CdAuCuO (P4mm, #99) | r2SCAN | density: 11.62 g/cm³ | energy above competing phases: 22 meV/atom | cohesive energy: 3.44 eV/atom | states at Fermi level: 0.14 per eV per atom
Gd₂Ca₂O₅ (P6₃/mmc, #194) | r2SCAN | calculated least direct gap: 3.18 eV
SrCO₃ (P-62m, #189) | r2SCAN | volume: 12.7 Å³/atom [measured: SrCO3 (Pnma): volume = 12.95 Å³/atom (diffraction)]
Pd₃Ni₂ (P-3m1, #164) | r2SCAN | largest atomic moment: 1.04 μB | magnetisation: 0.49 T | size of the spin polarisation at Fermi level: 67 % | lead of parallel spins over the best other order: 6 meV per magnetic atom
Sc4CoPd3Bi4 (P-43m), (310) surface | r²SCAN+rVV10 | surface energy: 1.41 J/m2
VCrF₈ (P1, #1) | r²SCAN+U+rVV10 | magnetic moment: 0.00 μB/atom
PtSb2S4 (P4/ncc) | HSE06+D3 | magnetic moment: 0.00 μB/atom
cubic perovskite FeSrO₃ | r2SCAN | density: 5.66 g/cm³ | energy above competing phases: -16 meV/atom | cohesive energy: 5.28 eV/atom | states at Fermi level: 0.17 per eV per atom [measured: density = 5.488 g/cm³ (perovskite, from unit-cell volume)]
Ru₂Cu₂O₅ (P2₁, #4) | r2SCAN | formation energy: -0.91 eV/atom
Ge3Si (R-3m) | r2SCAN | volume: 21.6 Å³/atom
Rh₅VMg₂B₂ (P4/mbm, #127), double counting: fixed, bands: r2scan, kelvin: 600 | r²SCAN+DMFT at 600 K with a fixed double counting | magnetic ions' share of the states at the poorer edge of the gap by DMFT, taken as 0 if there is no gap or a wide band sets it: 0.00 %
WPtSe₄ (Cm, #8) | r²SCAN+rVV10 | volume: 21.9 Å³/atom
Si₂BAs (P-4, #81) | r2SCAN | magnetic moment: 0.00 μB/atom
Ga₁₂FeSc₄ (Im-3m, #229) | r2SCAN | volume: 16.7 Å³/atom
Sc₃SrAs₃ (P6₃/mmc, #194) | r2SCAN (remark: the magnetic order is undecided) | largest atomic moment: 0.40 μB | magnetisation: 0.00 T | size of the spin polarisation at Fermi level: 0.00 % | lead of parallel spins over the best other order: 0.0 meV per magnetic atom
MnCuAl2 (P4/mmm) | r2SCAN (remark: the magnetic order is undecided) | magnetic moment: 0.74 μB/atom
Sr2Fe2As3P (Pm) | r2SCAN | volume: 21.6 Å³/atom
CrGeV₂O₆ (R3, #146) | r²SCAN+rVV10 | density: 5.45 g/cm³ | energy above competing phases: 53 meV/atom | cohesive energy: 5.83 eV/atom
BaLa5Ir3 (Pnma) | r2SCAN | volume: 35.4 Å³/atom
ScCr2Co (Cm) | r2SCAN (remark: the magnetic order is undecided) | largest atomic moment: 2.65 μB | magnetisation: 0.00 T | size of the spin polarisation at Fermi level: 0.00 % | lead of parallel spins over the best other order: -151 meV per magnetic atom
Sr3Sc3Sb4 (C2/m) | r2SCAN | density: 4.72 g/cm³ | energy above competing phases: 51 meV/atom | cohesive energy: 3.85 eV/atom | states at Fermi level: 0.17 per eV per atom
Be₂BCN (Pmmn, #59) | r2SCAN | magnetic moment: 0.00 μB/atom
Sc₂SiTe₅ (P-1, #2) | r²SCAN+rVV10 | formation energy: -0.84 eV/atom
CuAg₂SeO₄ (P-1, #2) | r²SCAN+rVV10 | formation energy: -0.61 eV/atom
W₂Fe₂O₉ (C2/c, #15) | r²SCAN+U | largest atomic moment: 3.82 μB | magnetisation: 0.00 T | lead of parallel spins over the best other order: -224 meV per magnetic atom
V₂HgO₆ (Pbcn, #60) | r2SCAN | volume: 11.4 Å³/atom [measured: V2HgO6 (Pbca): volume = 11.81 Å³/atom (diffraction)]
AlHTe (I2₁2₁2₁, #24) | r²SCAN+rVV10 | magnetic moment: 0.00 μB/atom
VCu₄O₄ (Cmcm, #63) | r²SCAN+U | formation energy: -1.14 eV/atom
V₂SiO₄ (Fd-3m, #227), start: r²SCAN | spin-polarised G0W0@r²SCAN | margin from the conduction edge up to the lowest empty d level by G0W0 from r2SCAN: 0.00 eV
GeMo₂N₄ (Pnma, #62) | r2SCAN | formation energy: -0.41 eV/atom
LuCu3O4 (Pm-3n) | r²SCAN+U (remark: the magnetic order is undecided) | largest atomic moment: 0.43 μB | magnetisation: 0.27 T | size of the spin polarisation at Fermi level: 100 % | lead of parallel spins over the best other order: 0.5 meV per magnetic atom
MoIr₂O₇ (P2₁/c, #14) | r²SCAN+rVV10 | density: 8.88 g/cm³ | energy above competing phases: 29 meV/atom